Computed values

L10 AuCu in P4/mmm, -1% biaxial strain parallel to (001) by EAM (force field) => energy relative to the unstrained cell 1.200 meV/atom, mean in-plane stress, positive in tension -1.375 GPa
elemental antimony (Sb) in Pm-3m by RPBE+D3 => mean Fermi velocity 15.96 10⁵ m/s, shear modulus (Hill average) 25.96 GPa, Young's modulus (Hill average) 68.22 GPa, elastic constant C11 153.1 GPa, elastic constant C12 14.97 GPa, elastic constant C44 11.58 GPa [experiment: Sb (rhombohedral, R-3m): Young's modulus 78 GPa; Sb (trigonal, R-3m): shear modulus 20 GPa]
BiSbS$_3$, free-standing 2D crystal, strained +0.8% along both in-plane axes by GGA-PBEsol => mean distance to the nearest neighbour 2.730 Å, height between the outermost atoms 6.475 Å, shortest distance from Bi to its first shell of neighbours 2.715 Å, longest distance from Bi to its first shell of neighbours 2.952 Å
fcc nickel by DFT-LDA => volume 10.0 Å³ per atom [experiment: volume 10.94 Å³/atom (293 K, diffraction)]
Sn$_2$Ge$_2$SeS$_2$Te in Pm, uniaxial strain ε = +0.8% along [001] by rev-vdW-DF2 => volume 26.0 Å³ per atom
vanadia (V$_2$O$_5$) in P2$_1$/c by r²SCAN => volume 13.9 Å³ per atom [experiment: V2O5 (Pmmn): volume 12.65 Å³/atom (diffraction)]
Pb4C3Ge in P-43m, +1.5% uniaxial strain along [110] by GGA-PBE => density 8.664 g/cm³, mean distance to the nearest neighbour 2.415 Å, shortest distance from Ge to its first shell of neighbours 2.617 Å, longest distance from Ge to its first shell of neighbours 2.623 Å, mean transverse strain -0.400 %
Hf$_3$Nb$_3$C$_4$ (hafnium niobium carbide) in P3m1, pressurized to 8 GPa by vdW-DF-cx => density of states within about 0.2 eV of the Fermi level 0.565 states/eV per atom
spinel iron thiochromite, pressurized to 10 GPa by LAK => net magnetic moment 0.29 μB per atom [experiment: FeCr2S4 (spinel, Fd-3m) at ambient pressure: saturation moment per atom 0.214 μB]
tetragonal perovskite lead titanium oxide, +1.6% biaxial strain parallel to (001) by GGA-PBE => mean electronic relative permittivity 7.296, long-wavelength refractive index (mean over directions) 2.701 [experiment: unstrained PbTiO3 (P4mm): electronic permittivity 7 (300 K), refractive index 2.668 (ceramic, at 633 nm)]
ScGaAl2N4 in P4mm, -1% uniaxial strain along [100] by GGA-PBE (remark: without LO-TO splitting) => highest zone-center phonon frequency 727 cm⁻¹
Sn$_3$PO$_4$F$_3$ in R3, +1% biaxial strain parallel to (0001) by HSE06@PBE => calculated smallest direct gap 5.051 eV [experiment: unstrained Sn3PO4F3 (R3): band gap 4.31 eV (powder, 295 K, diffuse reflectance)]
Li6NbAsO8 in P2, +3% uniaxial strain along [010] by vdW-DF-C09 => volume 9.2 Å³ per atom
Bi$_2$SeTe$_2$, free-standing 2D crystal, uniaxial ΔL/L$_0$ = +2% along the in-plane direction orthogonal to a shortest lattice vector by GGA-PBE => mean distance to the nearest neighbour 3.046 Å, height between the outermost atoms 7.379 Å, shortest distance from Bi to its first shell of neighbours 2.903 Å, longest distance from Bi to its first shell of neighbours 3.288 Å, transverse strain in the plane -0.508 %
LuNi$_5$Sn intermetallic in Pnma by GGA-PBE => largest spin moment on one atom 0.000 μB
ZrMoS$_4$ (zirconium molybdenum sulfide) in P-6m2, under uniaxial strain of +1.6% in the [0001] direction, other dimensions fixed by PBE+D3(BJ) => energy relative to the unstrained cell 0.621 meV/atom, uniaxial stress, positive in tension 0.794 GPa